Simulation summary

HSE06 gives CsPb [#137] a theoretical band gap of 1.05 eV.

r2SCAN+U gives LiFeSiO$_{4}$ [#82] an energy of formation of -2.42 eV/atom.

r2SCANh predicts that Ba$_{2}$CaWO$_{6}$ [#87] has a theoretical band gap of 4.18 eV. Experimentally, Ba2CaWO6 (I4/m) has an optical gap of 3.6 eV (at room temperature, from the onset of optical absorption).

r2SCAN gives CsYV$_{2}$O$_{7}$ [#160] a volume of 20.0 Å³/atom.

r2SCAN predicts that RbCu4Se3 [P4/mmm] has a net moment of 0.00 μB/atom.

r2SCAN+rVV10 gives Rb2NaTlF6 [Fm-3m] an energy of formation of -2.72 eV/atom.

r2SCAN gives LuRh$_{3}$In$_{2}$ [#191] an energy of formation of -0.41 eV/atom.

r2SCAN+U gives Mn2Fe3VO8 [R-3m] a density of 4.88 g/cm³ and an energy above competing phases of 0 meV/atom.

r2SCAN gives Ca$_{2}$Pd$_{2}$Ge [#43] a density of 5.68 g/cm³, an energy above competing phases of -17 meV/atom, a cohesive energy of 4.07 eV/atom and a states at Fermi level of 0.22 per eV per atom.

r2SCAN linear response, mean field predicts that LiCoPdF$_{6}$ [#146] (transition: Curie) has a mean-field Curie temperature by linear response of 578 K.

PBE gives Hf$_{6}$O$_{9}$N$_{2}$ [#8] an energy of formation of -3.00 eV/atom.

r2SCAN+U predicts that Lu2MnCrO7 [P41] (remark: the magnetic order is undecided) has a net moment of 0.45 μB/atom.

r2SCAN+U predicts that KMnVO$_{4}$ [#63] has a largest atomic moment of 4.12 μB, a magnetisation of 0.00 T and a lead of parallel spins over the best other order of -5 meV per magnetic atom.

r2SCAN predicts that MnFe(CO$_{3}$)$_{2}$ [#13] has a volume of 9.9 Å³/atom.

r2SCAN gives Zr$_{5}$Ga$_{3}$ [#193] a density of 6.76 g/cm³, an energy above competing phases of 0 meV/atom, a cohesive energy of 5.20 eV/atom and a states at Fermi level of 0.63 per eV per atom.

r2SCAN gives ThCo$_{3}$Ni$_{2}$ [#191] a net moment of 0.00 μB/atom.